Calculated properties

When beta-indium monoselenide (-0.8% biaxial strain parallel to (0001)) is calculated with MACE-MPA-0+D3(BJ) (machine-learned potential) (remark: without LO-TO splitting), the highest zone-center phonon frequency is 226 cm-1. When unstrained InSe (P63/mmc) is measured, the highest zone-centre phonon is 227 cm⁻¹ (micro-Raman at room temperature).
When Si2GeSn (P3m1) (-1.5% biaxial strain in the (0001) plane) is calculated with DFT-r2SCAN (remark: without LO-TO splitting), the highest zone-center phonon frequency is 396 cm-1.
When LaYAl2O6 (#123) is calculated with r²SCAN+D3(BJ)-ATM (remark: without LO-TO splitting), the highest zone-center phonon frequency is 811 cm-1.
We ran PBEsol+D3(BJ)-ATM on lithium hydroxide (LiOH) (#129) (-1.6% strain applied along the [110] axis) (remark: without LO-TO splitting) and found that its highest zone-center phonon frequency is 3735 cm-1. As measured, unstrained LiOH (P4/nmm) has a highest zone-centre phonon of 3678 cm⁻¹ (powder, infrared absorption).
When InAlAsBi (#25) (in the unit cell of InAlAsSb) is calculated with PET-MAD-S 1.6 (machine-learned potential) (remark: without LO-TO splitting), the highest zone-center phonon frequency is 327 cm-1.
We ran DFT-r2SCAN on CdSiBi2 (#122) (remark: without LO-TO splitting) and found that its highest zone-center phonon frequency is 298 cm-1.
We ran MACE-MPA-0 (machine-learned potential) on Pt2CuAl6 (#139) (+0.75% biaxial strain parallel to (001)) (remark: without LO-TO splitting) and found that its highest zone-center phonon frequency is 291 cm-1.
We ran PBE+D3(BJ) on SnMoS4 (#187) ((0001) plane strained biaxially by +2%, remaining dimensions unchanged) (remark: without LO-TO splitting) and found that its highest zone-center phonon frequency is 411 cm-1.
We ran DFT (LDA) on Ga2AlAs3 (#156) (remark: without LO-TO splitting) and found that its highest zone-center phonon frequency is 372 cm-1.
We ran DFT-PBEsol on Al3NPAs (#156) (+1% biaxial strain parallel to (0001)) (remark: without LO-TO splitting) and found that its highest zone-center phonon frequency is 664 cm-1.
When calcium titanate (CaTiO3) (#221) (in the unit cell of SrTiO3) is calculated with MACE-MPA-0 (machine-learned potential) (remark: without LO-TO splitting), the highest zone-center phonon frequency is 515 cm-1.
We ran SevenNet-l3i5 (machine-learned potential) on WSiC2 (#6) (remark: without LO-TO splitting) and found that its highest zone-center phonon frequency is 903 cm-1.
When 2H-tungsten diselenide ((0001) plane strained biaxially by +2%, remaining dimensions unchanged) is calculated with GFN1-xTB (tight binding) (remark: without LO-TO splitting), the highest zone-center phonon frequency is 302 cm-1. When unstrained WSe2 (P63/mmc) is measured, the highest zone-centre phonon is 310 cm⁻¹ (resonant Raman scattering).
We ran PET-OMat-S (machine-learned potential) on ZrVO4 (#115) (remark: without LO-TO splitting) and found that its highest zone-center phonon frequency is 645 cm-1.
When fluorite magnesium fluoride (#225) is calculated with DFT-PBE (remark: without LO-TO splitting), the highest zone-center phonon frequency is 378 cm-1. When MgF2 (P42/mnm) is measured, the highest zone-centre phonon is 515 cm⁻¹ (polarized Raman scattering at room temperature).
We ran DFT-PBEsol on HgCdSSe (#25) (in the unit cell of HgZnSSe) (remark: without LO-TO splitting) and found that its highest zone-center phonon frequency is 307 cm-1.
We ran DFT-r2SCAN on an atomically thin sheet of Hf2ZrS2Se4 (remark: without LO-TO splitting) and found that its highest zone-center phonon frequency is 304 cm-1.
When As2O3 (P-3m1) is calculated with PBE+D3(BJ)-ATM (remark: without LO-TO splitting), the highest zone-center phonon frequency is 475 cm-1. As measured, As2O3 (P21/c) has a highest zone-centre phonon of 814 cm⁻¹ (Raman).
We ran MACE-MPA-0 (machine-learned potential) on CdSnMgO3 (#25) (remark: without LO-TO splitting) and found that its highest zone-center phonon frequency is 632 cm-1.
We ran DFT-PBEsol on MgCdS2 (P4/mmm) (remark: without LO-TO splitting) and found that its highest zone-center phonon frequency is 274 cm-1.
When CdAg (#221) is calculated with DFT (LDA) (remark: without LO-TO splitting), the highest zone-center phonon frequency is 146 cm-1.
We ran MACE-MPA-0 (machine-learned potential) on Ta3Nb4WC4 (#156) (remark: without LO-TO splitting) and found that its highest zone-center phonon frequency is 606 cm-1.
When Cd5SeTe4 (I4/mmm) is calculated with DFT-PBEsol (remark: without LO-TO splitting), the highest zone-center phonon frequency is 143 cm-1.
When IrSi2 (#225) (+2.4% strain applied along the [001] axis) is calculated with optB88-vdW (remark: without LO-TO splitting), the highest zone-center phonon frequency is 304 cm-1.